Calculated properties

HfTa$_3$Si$_4$ (space group Pmm2) was studied in PET-MAD-S 1.6 (machine-learned potential) (remark: doubtful: it relaxed to a cell whose proportions differ from the given one's by over 8%; without LO-TO splitting), where its maximum zone-center phonon frequency (no LO-TO splitting) equals 422 cm⁻¹. PbTi$_2$HfO$_6$ (space group P4/mmm) was studied in WC (remark: doubtful: it includes the strain energy of another functional's geometry), where its formation energy per atom equals -2.64 eV per atom. Within SevenNet-l3i5 (machine-learned potential), Mg$_3$Ag$_4$In (space group R-3m) (+1% (0001) biaxial strain) is found to have a strain energy of 1.020 meV/atom and a mean in-plane stress σ$_∥$ (positive = tensile) of 0.849 GPa. Within GGA-PBEsol, BaPbZr$_2$O$_6$ (space group Pmm2) is found to have a volume of 14.5 A^3/atom. Within PET-OMAD-S (machine-learned potential), bixbyite scandia (+1.12% shear deformation between [001] and [110]) is found to have a strain energy of 0.393 meV/atom and a τ$_{shear}$ of 0.958 GPa. Within CHGNet 0.3.0 (machine-learned potential), NaLiSO (space group P3m1) (at 10 GPa) is found to have a volume of 13.1 A^3/atom. Within r2SCAN meta-GGA, CrB-type CuZr is found to have a volume of 17.4 A^3/atom. Within PW91, TiRuPb (space group P-62m) (at a pressure of 2 GPa) is found to have an electronic DOS in a window of about ±0.2 eV centered on the Fermi energy of 0.652 states/eV per atom. Within GGA-PBE, B1 lead(II) sulfide (uniaxially strained by +1.5% along [001], zero transverse strain) is found to have a strain energy of 2.265 meV/atom and an applied uniaxial stress (σ > 0 for tension) of 1.717 GPa. Within DFT-LDA, ZrFe$_6$Ge$_6$ (space group P6/mmm) (AFM, alternating (0001) planes) is found to have an electronic DOS in a window of about ±0.4 eV centered on the Fermi energy of 0.848 states/eV per atom and a highest spin magnetic moment among all atomic sites of 1.847 Bohr magnetons. In experiments on ZrFe6Ge6 (P6/mmm), the ordered moment is 1.96 μB (for Fe, 2 K, powder neutron diffraction). Within SevenNet-0 (machine-learned potential), InAlO$_3$ (space group R3c) is found to have a bulk modulus K of 161 GPa. MgAl2SnO6 (space group P-3m1) (-1% biaxial strain in the (0001) plane) was studied in HSE06 hybrid DFT, where its calculated minimum vertical band gap equals 1.387 eV. ordered W$_{0.75}$Mo$_{0.25}$Se$_2$ (space group Pmm2) (-1.5% (010) biaxial strain) was studied in vdW-DF-cx, where its calculated minimum vertical band gap equals 0.952 eV. Within PET-MAD-S 1.6 (machine-learned potential), AgCu3Ni2Sn2 (space group Amm2) (+1.5% biaxial strain in the (010) plane) is found to have a volume of 14.4 A^3/atom. YSc$_2$InN$_4$ (space group P4mm) was studied in GGA-PBE (remark: without LO-TO splitting), where its maximum zone-center phonon frequency (no LO-TO splitting) equals 590 cm⁻¹. Within GGA-PBEsol, Rb$_5$NaSe$_3$ (space group P-62m) is found to have a formation energy per atom of -0.91 eV per atom. Within GW (G0W0 from PBE), quartz-type germania is found to have a calculated minimum vertical band gap of 6.024 eV. In the lab, GeO2 (P3221) shows a band gap of 6.6 eV (hexagonal, quartz type). WRuO$_4$ (space group Cmmm) (-2% (010) biaxial strain) was studied in GGA-PBE, where its electronic DOS in a window of about ±0.2 eV centered on the Fermi energy equals 0.441 states/eV per atom and its mean in-plane stress σ$_∥$ (positive = tensile) equals -14.02 GPa. RbLaMn$_4$As$_4$ (space group C2/m) (+6.75% shear deformation between [010] and [001]) was studied in WC, where its net spin moment equals 0.00 Bohr magnetons per atom. Within r2SCAN meta-GGA, Ni$_3$PdGe$_4$ (space group Pm) is found to have a volume of 14.0 A^3/atom. Within r2SCAN meta-GGA, ordered W$_{0.25}$Mo$_{0.75}$ (space group P2/m) ([001] axis strained uniaxially by -1.2%) is found to have a calculated bandgap of 0.00 eV. orthorhombic calcium hafnate (space group Pnma) (+1.5% (100) biaxial strain) was studied in GGA-PBE (remark: doubtful: it includes the strain energy of another functional's geometry), where its strain energy equals -8.900 meV/atom. Within PBE+D3(BJ), HfSeTe (space group C2/m) (-1.5% uniaxial strain along [010], other dimensions held) is found to have an average distance from each atom to its closest neighbor of 2.725 Å, a shortest Te–X distance (X in the first shell) of 2.878 Å and a longest Te bond length in the first coordination shell of 2.885 Å. K$_2$Ge$_2$Se$_5$ (space group C2/c) was studied in DFT-LDA, where its volume equals 26.7 A^3/atom. In experiments on K2Ge2Se5 (P21/m), the volume is 32.08 Å³/atom (diffraction). Cd$_5$ZnO$_6$ (space group P-3m1) was studied in DFT-LDA, where its volume equals 11.9 A^3/atom. Within GGA-PBEsol, Sn2GeSiO8 (space group C2) (+1.5% biaxial strain in the (100) plane) is found to have a longest O bond length in the first coordination shell of 1.967 Å and an out-of-plane strain normal to (100) of -1.030 %. Sn$_3$MgO$_4$ (space group R3m) was studied in rev-vdW-DF2, where its crystallographic density D$_x$ equals 5.287 g/cm^3, its average distance from each atom to its closest neighbor equals 2.195 Å, its lattice parameter a equals 3.680 Å, its lattice parameter c equals 71.40 Å and its Mg-site bond length averaged over the 2 nearest neighbours equals 2.090 Å. CdZn5S3Se3 (space group Cm) was studied in SevenNet-0 (machine-learned potential), where its isotropic shear modulus μ (Hill approximation) equals 23.06 GPa and its E$_{VRH}$ equals 61.27 GPa. Na$_3$Ag$_2$Cl$_5$ (space group C2/m) ([001] axis strained uniaxially by -0.75%) was studied in GGA-PBE, where its strain energy equals 0.174 meV/atom and its applied uniaxial stress (σ > 0 for tension) equals -0.201 GPa. Within GGA-PBE, carbon dioxide (space group P6$_2$22) is found to have a crystallographic density D$_x$ of 2.965 g/cm^3, an average distance from each atom to its closest neighbor of 1.395 Å, a lattice parameter a of 4.283 Å, a lattice parameter c of 4.655 Å and a shortest interatomic distance involving C of 1.395 Å. In experiments on CO2 (solid, Pa-3), the density is 1.56 g/cm³ (solid). Si$_3$CGe$_2$ (space group P3m1) was studied in r2SCAN meta-GGA, where its electronic DOS in a window of about ±0.2 eV centered on the Fermi energy equals 0.104 states/eV per atom. Within GGA-PBEsol, NaCoCl3 (space group Cmcm) is found to have a formation energy per atom of -1.03 eV per atom.